Simulation summary

At the the study of a defect (r2SCAN, against HSE06's band edges, with one trapped carrier's self-interaction removed) level, Mg on Ga's site in hexagonal Ga2S3 [P61] shows a defect's formation energy in mid-gap, under the growth that favours it of 0.41 eV. At the r2SCAN+rVV10 level, CaCdBi2 [P4/nmm] shows a formation energy of -0.52 eV/atom. According to r2SCAN+rVV10, a (010)-oriented surface of alpha-bismuth niobate has an ionization potential of 5.56 eV. At the r²SCAN level, Nb2Pd [Fmmm] shows a formation energy of -0.24 eV/atom. According to r2SCAN+rVV10, AgGaGeSe4 [I-4] has a formation energy of -0.44 eV/atom. According to r2SCAN+rVV10, Tb32GaPo31 [Pm-3m] (remark: 4f moments left out) has a magnetic moment of 0.00 μB/atom. According to HSE, Sb2TeI [R-3m] has a theoretical least direct gap of 0.50 eV. At the r²SCAN level, the (001) surface of HfTe4 [P21/m] shows an ionization potential of 4.60 eV. At the r²SCAN level, hafnium tetrafluoride [C2/c] shows a volume of 12.0 Å³/atom. In experiments on it, the volume is 11.89 Å³/atom (diffraction). According to r2SCAN+rVV10, Sr19Ga9N9 [C2/m] has a bulk modulus of 36 GPa. At the r²SCAN level, MnCo2Al4 [R-3m] shows a mean energy of a set of vacancies of 1.67 eV. According to HSE06 with spin-orbit coupling where it matters, over all directions, Cd2ZnO3 [Imm2] has an electron effective mass of 0.19 m_e. According to r²SCAN, NaLaAgSi3 [Fmmm] has a theoretical band gap of 0.00 eV. According to GGA-PBEsol, Fe5Pd7 [P4/mmm] has a volume of 13.5 Å³/atom. At the r²SCAN level, DyCu3S3 [R-3] shows a density of 6.13 g/cm³ and an energy above competing phases of -4 meV/atom. When DyCu3S3 (trigonal, P-3) is measured, the density is 5.99 g/cm³ (X-ray). At the r²SCAN level, magnesium silver antimonide [F-43m] shows a formation energy of -0.27 eV/atom.